First-principles data

When rutile-type ZrO2 (+3.6% (001) biaxial strain) is calculated with PBEsol, the calculated smallest direct gap is 3.490 eV. Experiment gives unstrained ZrO2 (monoclinic, P21/c) a smallest direct gap of 5.3 eV (electron energy loss spectroscopy). When TiZrBa2O6 (P4/mmm) (uniaxial [001] strain of +1.6%) is calculated with HSE06, the calculated smallest direct gap is 3.688 eV. We ran r2SCAN on TaAlPb2O6 (P4/mmm) and found that its calculated smallest direct gap is 1.855 eV. We ran PBEsol+U on GeSiO4 (Cmmm) and found that its calculated smallest direct gap is 2.555 eV. We ran HSE06 on orthorhombic perovskite TiMgO3 and found that its calculated smallest direct gap is 3.961 eV. In the lab, TiMgO3 (R-3) shows a band gap of 3.7 eV (298 K). We ran WC on ZnCdGeO4 (Imma) and found that its calculated smallest direct gap is 0.935 eV. We ran GLLB-SC on Ge4SeTe3 (C2/m) and found that its calculated smallest direct gap is 0.684 eV. When a sheet of Sb2S3 (-1% biaxial strain in its plane) is calculated with PBEsol+D3, the calculated smallest direct gap is 1.016 eV. When cubic perovskite ZrBaO3 (+2.4% [111] uniaxial strain, lateral dimensions fixed) is calculated with GW (G0W0@PBEsol), the calculated smallest direct gap is 4.852 eV. As measured, unstrained ZrBaO3 (cubic perovskite, Pm-3m) has a smallest direct gap of 5.3 eV (Γ-Γ). When GaInSe2 (P6_3mc) is calculated with HSEsol, the calculated smallest direct gap is 1.123 eV. We ran PBE+D2 on Al3ScN4 (P-43m) and found that its calculated smallest direct gap is 3.725 eV. We ran r2SCAN on MgZnSSe (P3m1) (at 1.5 GPa) and found that its calculated smallest direct gap is 2.692 eV. When PbTi2SnO6 (P4/mmm) (at 6 GPa) is calculated with PBE, the calculated smallest direct gap is 1.169 eV. We ran LAK on chalcopyrite InLiTe2 (I-42d) (+4.5% biaxial (001) strain at constant perpendicular cell length) and found that its calculated smallest direct gap is 1.812 eV. When unstrained InLiTe2 (chalcopyrite, I-42d) is measured, the band gap is 1.46 eV. When Pb2SSe (P4/mmm) (+1.2% biaxial strain in the (110) plane) is calculated with HSE06, the calculated smallest direct gap is 0.565 eV. In experiments on unstrained PbS0.5Se0.5 (alloy, Fm-3m), the band gap is 0.33 eV (300 K). When CdZnS2 (P3m1) (+1.5% biaxial strain in the (0001) plane) is calculated with GLLB-SC, the calculated smallest direct gap is 2.518 eV.